* Cd2TiSnO6 (R3): DFT-LDA V/N 11.9 A^3/atom
* NbTa2CN2 (#38): DFT (PBE) V/N 11.8 A^3/atom
* Zr (Cmcm): MACE-MPA-0 (machine-learned potential) V/N 23.5 A^3/atom; vs observed: Zr (Im-3m): volume 23.72 Å³/atom (diffraction)
* Rb4HCl3 (P4/mmm): PET-MAD-S 1.6 (machine-learned potential) V/N 34.8 A^3/atom